Simulation summary

Task: estimate the DFT-LDA result for NbO2 [Pbca] (remark: doubtful: it includes the strain energy of another functional's geometry).
Answer: energy relative to the I41/a structure 1.06 meV/atom

When MgTe (P63mc) is measured, the volume is 32.42 Å³/atom (diffraction).
Task: estimate the vdW-DF3-opt1 result for B8 MgTe.
Answer: volume 25.9 Å³ per atom